Calculated properties

formula	space group	case	theory	remark	result	measured
CrIr3	P63/mmc	(0001) surface	r2SCAN meta-GGA	on the second side of (0001), with the saddle 0.05 eV below the gas	r2SCAN H2O(g) dissociative chemisorption barrier 0.00 eV	-
FeAl2O4	No. 6	-	r2SCAN+U	-	cell volume per atom 9.7 Å³/atom	FeAl2O4 (Fd-3m): volume = 9.69 Å³/atom (diffraction)
TlTi2TaS6	No. 162	-	r2SCAN meta-GGA	-	mass density 4.63 g/cm³; decomposition energy (negative if stable) 24 meV/atom; cohesive energy 5.04 eV/atom; density of states at the Fermi energy 0.43 per eV per atom	-
BaMgTe2	No. 122	-	r2SCAN+rVV10	-	total magnetic moment per atom 0.00 μB per atom	-
CdBeSe2	No. 33	interstitial H (H_{i})	r2SCAN, against HSE06's band edges	-	donor ionization energy 1.17 eV; depth ΔE of the deepest defect level from the closer of Ec and Ev 1.17 eV; energy of the defect's acceptor level (E_VBM = 0) 1.65 eV; H⁺ interstitial formation energy at the valence band edge 0.68 eV	-
Cu3WAsSe3	No. 160	-	r2SCAN meta-GGA	-	formation energy from the elements -0.29 eV/atom	-
PdCu47Ge6 (0 0 1) surface	No. 1	-	the study of adsorption in HSE06+D4 (starting from r2SCAN's structures)	-	HSE06-D4 adsorption energy of CO -1.11 eV	-
KTlTiO3	No. 11	-	r2SCAN meta-GGA	-	total magnetic moment per atom 0.00 μB per atom	-
Zr2Au2N	No. 166	-	r2SCAN meta-GGA	-	mass density 11.60 g/cm³; cohesive energy 5.58 eV/atom; density of states at the Fermi energy 0.69 per eV per atom	-
Ca6Zn2As2Se5	No. 166	compare: mixture	LDA against the same mixture relaxed again	-	ΔE_LDA vs. competing-phase mixture 0.0 meV/atom	-
CsTa4Ru7Ge2As4	No. 119	-	r2SCAN+rVV10	-	total magnetic moment per atom 0.00 μB per atom	-
Cu6ZnO8	Fm-3m	-	r2SCAN meta-GGA	-	incompressibility 152 GPa	-
Cu2HgZn5Al2Te10	No. 5	-	r2SCAN meta-GGA	-	high-frequency dielectric constant ε∞ (r2SCAN) 8.61	-
Rh2FeGa	No. 4	-	r2SCAN meta-GGA	-	incompressibility 198 GPa	-
AgCu2O4 (1 1 -1) surface	No. 4	-	r2SCAN meta-GGA	-	r2SCAN-calculated fluorine adsorption energy ΔE_F 0.51 eV	-
LiCa6Cu22	Fm-3m	interstitial H	r2SCAN meta-GGA	-	ΔM_tot of the cell on adding one H atom 0.00 μ_B	-
BaTi6O13	No. 2	-	r2SCAN meta-GGA	-	theoretical bandgap 3.14 eV	-
Ir3O7	No. 14	-	r2SCAN meta-GGA	-	mass density 10.42 g/cm³; decomposition energy (negative if stable) 50 meV/atom; cohesive energy 4.93 eV/atom; density of states at the Fermi energy 0.50 per eV per atom	-
DyOF	No. 129	-	TASK	4f levels left out	theoretical bandgap 7.01 eV	-
Ca5Mg4N6	No. 14	-	HSE06 hybrid DFT	-	theoretical bandgap 2.89 eV	-
Er2Mg2Ru	I4/mmm	-	r2SCAN meta-GGA	-	incompressibility 57 GPa	-
KNaAg4V2O8	P-1	-	HSE06 hybrid DFT	-	theoretical min. direct gap 3.28 eV	-
SnMoO4	No. 198	-	r2SCAN meta-GGA	-	rigidity modulus 17 GPa; Young's modulus 40 GPa	-
NiV3O6	No. 146	-	r2SCAN meta-GGA	-	mass density 5.25 g/cm³; decomposition energy (negative if stable) 21 meV/atom; cohesive energy 5.94 eV/atom; density of states at the Fermi energy 0.50 per eV per atom	-
Ta2FeCo3Al2	Pn-3m	-	r2SCAN meta-GGA	-	incompressibility 205 GPa	-
HgCdTe2	P42/m	-	r2SCAN+rVV10	-	incompressibility 12 GPa	-
Ti16N15	P4/mmm	(001) surface	the study of adsorption in HSE06+D4 (starting from r2SCAN's structures)	-	HSE06+D4 adsorption energy of hydrogen 0.17 eV; HSE06+D4 adsorption energy of nitrogen 1.05 eV; E_ads(H) − E_ads(N) (HSE06+D4) -0.88 eV	-
Ba4GeO6	No. 167	-	r2SCAN meta-GGA	-	total magnetic moment per atom 0.00 μB per atom	-
Ba2PdO2N	No. 71	-	r2SCAN meta-GGA	-	mass density 6.69 g/cm³; decomposition energy (negative if stable) 281 meV/atom; cohesive energy 4.67 eV/atom; density of states at the Fermi energy 0.12 per eV per atom	-
Ag3PS4	No. 31	-	the study of doping limits (r2SCAN, against HSE06's band edges)	-	n-type doping limit below the conduction band minimum 1.01 eV	-
RaBaWO5	Pnma	-	r2SCAN meta-GGA	-	mass density 8.25 g/cm³; decomposition energy (negative if stable) -4 meV/atom; cohesive energy 6.12 eV/atom	-
BiInO2F2 (0 1 0) surface	No. 13	-	r2SCAN+rVV10	-	ionisation energy 7.93 eV	-